First-principles data

Crystal; Symmetry; System; Functional; Remark; Average volume per atom [Å³ per atom]; observed
cadmium zinc sulfide (Cd3ZnS4); Cm; ε_[100] = -1.2%, uniaxial; DFT-r2SCAN; -; 23.8; -
MgDy intermetallic; Pm-3m; -; DFT-r2SCAN; -; 28.7; volume = 27.13 Å³/atom (diffraction)
CsCl-type RuSi; -; (001) biaxial strain, ε = -2%; DFT-PBEsol; -; 12.0; -
GeS; F-43m; -; rev-vdW-DF2; -; 27.8; GeS (Pnma): volume = 20.54 Å³/atom (diffraction)
WGeO4; P2/c; -; DFT-r2SCAN; -; 14.0; -
InGaSbAs; P3m1; -; DFT-PBEsol; -; 28.4; -
lithium cobalt fluoride (LiCoF4); P2_1/c; ε_[100] = -2%, uniaxial; MACE-MPA-0 (machine-learned potential); not the ground state; 11.5; unstrained LiCoF4 (P21/c): volume = 10.65 Å³/atom (diffraction)
Ga2Al2AsSb3; R3m; -1% biaxial strain in the (0001) plane; DFT-PBEsol; -; 27.1; -
Fe2Co3Pt7Ni2; P4mm; -; EAM (force field); -; 12.8; -
NaFeMnO4; Imma; -0.75% uniaxial strain along [001]; DFT-PBE; -; 11.4; -
CoAl intermetallic; R-3m; -; PET-OMat-S (machine-learned potential); -; 12.4; -
potassium zinc selenide (K6ZnSe4); P6_3mc; -; PET-MAD-S 1.6 (machine-learned potential); -; 32.3; -
GeSi3; Imm2; -; DFT-PBEsol; -; 20.7; -
AgCuTa2O6; R32; -; DFT-PBEsol; -; 11.5; -
strontium zirconium titanium oxide (Sr3ZrTi2O9); P4/mmm; -; DFT-PBE; -; 13.1; -
rutile SnO2; -; ε_[001] = -1.5%, uniaxial; rigid-ion Morse (force field); -; 11.9; unstrained SnO2 (P42/mnm): volume = 11.91 Å³/atom (diffraction)